First-principles data

Q: What does LDA give for an atomically thin sheet of orthorhombic MoS₄V (space group Pmma) (thickness of 2 layers)?
A: The mean density of states in a window of roughly ±0.2 eV centred on E_F is 0.509 states/eV per atom.

Q: What does PBEsol give for monoclinic ordered In₀.₅Ga₀.₅Sb (space group Cm)?
A: The mean density of states in a window of roughly ±0.2 eV centred on E_F is 0.407 states/eV per atom.

Task: estimate the PBE result for rock-salt HfN(110) surface (space group Fm3̄m) (9.5 Å thick film).
Answer: mean density of states in a window of roughly ±0.2 eV centred on E_F 0.435 states/eV per atom

Task: estimate the PBE result for the (10-10) surface of Pb2CGe (space group P63mc) (10.7 Å film).
Answer: mean density of states in a window of roughly ±0.2 eV centred on E_F 0.407 states/eV per atom

Q: What does PBEsol give for the (100) surface of PtNiGeSi (space group Pmn21) (7.1 Å film)?
A: The mean density of states in a window of roughly ±0.2 eV centred on E_F is 0.448 states/eV per atom.

Q: What does r2SCAN give for the (110) surface of ScAg2 (space group I4/mmm) (10.1 Å film)?
A: The mean density of states in a window of roughly ±0.2 eV centred on E_F is 0.659 states/eV per atom.

Task: estimate the WC result for tetragonal BCo₂ (space group I4/mcm).
Answer: mean density of states in a window of roughly ±0.2 eV centred on E_F 1.051 states/eV per atom, degree of spin polarisation around E_F -49.16 % and largest local magnetic moment (spin contribution) 0.950 μB
Measurements on BCo2 (I4/mcm) find an ordered moment of 0.76 μB (tetragonal I4/mcm, for Co, magnetization).

Task: estimate the PBEsol result for a (111) film of CeSn3 (about 8 Å thick).
Answer: mean density of states in a window of roughly ±0.2 eV centred on E_F 1.999 states/eV per atom